At the PET-OMat-S (machine-learned potential) level, SrAsH [P2₁/m, No. 11] shows a G_VRH of 18.90 GPa, an isotropic Young's modulus in the Voigt–Reuss–Hill (VRH) scheme of 47.52 GPa, a VRH Poisson's ratio of 0.257, a polycrystalline longitudinal elastic wave velocity vl of 3.796 km s⁻¹, a transverse elastic wave velocity in the polycrystal of 2.171 km s⁻¹ and an elastic Debye temperature θD of 254.1 K. At the PET-OMat-S (machine-learned potential) level, CuNiO₂ [C2/m, No. 12] (remark: without LO-TO splitting) shows a highest optical phonon frequency at Γ of 536 cm^-1. According to GGA-PBEsol, C40 VSi2 [P6222] (remark: without LO-TO splitting) has a highest optical phonon frequency at Γ of 427 cm^-1. Experimentally, K0.5Bi0.5TiO3 (alloy, P4mm) has an optical gap of 3.01 eV (ceramic, direct-gap Tauc plot, UV-visible Tauc plot). At the HSE06 hybrid DFT level, KBiTi₂O₆ [P4mm, No. 99] shows a computed smallest direct gap of 4.093 eV. According to PET-OMat-S (machine-learned potential), InAl₄N₂P₃ [R3m, No. 160] (remark: without LO-TO splitting) has a highest optical phonon frequency at Γ of 708 cm^-1. According to DD-PBE0, RbScTe₂ [P6₃/mmc, No. 194] has a computed smallest direct gap of 2.132 eV. At the r2SCAN meta-GGA level, Pt₃Zn [P6̄m2, No. 187] shows a DOS near EF (about ±0.2 eV) of 0.789 states/eV per atom, a ⟨vF⟩ of 5.030 10⁵ m/s, a Drude ħω_p (rms average over x, y and z) of 7.035 eV, a Drude ħω_p (ab-plane component) of 7.570 eV, an unscreened plasma frequency along c of 5.817 eV and a directionally averaged resistivity–mean free path product of 6.688 10⁻¹⁶ Ω m². According to GGA-PBEsol, CuInTeS [Cc, No. 9] has a G_VRH of 23.26 GPa, an isotropic Young's modulus in the Voigt–Reuss–Hill (VRH) scheme of 61.96 GPa, a highest Γ-point phonon frequency of the simulation cell of 295.4 cm^-1, an energy relative to the composition-weighted average of CuInS₂ and CuInTe₂ in their I4̄2d forms of 20.96 meV atom⁻¹, a VRH Poisson's ratio of 0.332 and a polycrystalline longitudinal elastic wave velocity vl of 4.042 km s⁻¹. At the GGA-PBEsol level, TaMoPt₂Al₄ [Pmmm, No. 47] shows a DOS near EF (about ±0.2 eV) of 0.590 states/eV per atom, a G_VRH of 63.88 GPa, an isotropic Young's modulus in the Voigt–Reuss–Hill (VRH) scheme of 171.5 GPa, a VRH Poisson's ratio of 0.342, a polycrystalline longitudinal elastic wave velocity vl of 4.994 km s⁻¹ and a transverse elastic wave velocity in the polycrystal of 2.446 km s⁻¹. According to optB88-vdW, HfZrMoN₃ [P6₃mc, No. 186] (remark: doubtful: it includes the strain energy of another functional's geometry) has a ΔHf of -1.40 eV atom⁻¹. According to PET-MAD-S 1.6 (machine-learned potential), InGa4P4Sb [R3m] has a bulk modulus B of 68 GPa. According to optB88-vdW, Pt₂CuAl [P4/mmm, No. 123] has a DOS near EF (about ±0.2 eV) of 0.194 states/eV per atom and a ⟨vF⟩ of 6.077 10⁵ m/s. According to HSE06+D3, hexagonal HgO has a lowest zone-center optical phonon frequency (negative if imaginary) of 35.52 cm^-1. According to HSE06+D3, Mg₂Al₂S₂Se₃ [P3̄m1, No. 164] (-1.5% uniaxial strain along [1-100]) has a length of lattice vector a of 3.765 Å, a c of 15.82 Å, a mass density of 3.417 g/cm³, an average nearest-neighbour interatomic distance of 2.362 Å, a minimum first-shell coordination distance d_min of Al of 2.157 Å and a longest Al–neighbour distance in the first coordination sphere of 2.157 Å. At the DFT-LDA level, ZrGe₂O₆ [Cm, No. 8] shows a computed smallest direct gap of 3.761 eV. At the AM05 level, NaLiCdO2 [P3m1] (-1.5% biaxial strain in the (11-20) plane) shows a volume per atom of 12.5 A^3/atom. At the r2SCAN meta-GGA level, Ta₄Mo [I4/m, No. 87] shows a phonon-limited basal-plane resistivity at 300 K of 24.42 uOhm cm, a phonon-limited resistivity along the c axis at 300 K of 14.61 uOhm cm, a λe-ph of 0.697 and a 300 K electron mean free path of 3.947 nm. At the GGA-PBEsol level, SrRu₂GeAs [I4mm, No. 107] (+3% biaxial strain in the (001) plane) shows a computed band gap of 0.00 eV. At the GGA-PBEsol level, Sc2Cd2C [R-3m] shows an electrical resistivity at 300 K of 27.3 uOhm cm. Measurements on PtP2 (Pa-3) find a volume of 15.40 Å³/atom (diffraction). At the r2SCAN meta-GGA level, pyrite PtP₂ shows a volume per atom of 15.6 A^3/atom. At the PET-OMAD-S (machine-learned potential) level, LaInTe2 [Amm2] shows a bulk modulus B of 47 GPa. Measurements on unstrained Ag (Fm-3m) find a volume of 16.87 Å³/atom (diffraction). At the optB86b-vdW level, Ag [Fm-3m] (+1.5% biaxial strain in the (111) plane) shows a volume per atom of 17.4 A^3/atom. At the PET-OMAD-S (machine-learned potential) level, KInSe2 [P-3m1] shows a ΔHf of -0.85 eV atom⁻¹. According to GGA-PBEsol, CuAu-type CuGaS₂ has a ΔHf of -0.61 eV atom⁻¹.